[BLYP] scheelite-type BaMoO4 (I41/a): c33 = 73.1 GPa, c44 = 23.7 GPa, c66 = 25.8 GPa
[PBE+D3] gallium(III) antimonide: longitudinal sound velocity = 4.07 km s⁻¹, shear wave velocity = 2.36 km s⁻¹, Debye temperature (Θ_D) = 252 K; vs experiment: longitudinal speed of sound 4.26 km/s (298 K), transverse speed of sound 2.52 km/s, Debye temperature 265 K (bulk value)
[MS2] rhombohedral LuFe2O4 (R-3m, no. 166): calculated energy band gap = 0.52 eV; vs experiment: band gap 0.5 eV (optical spectroscopy)
[r2SCANh] Cs2Sb (Pnma): cell volume per atom = 49.4 Å^3/atom; vs experiment: volume 46.27 Å³/atom (diffraction)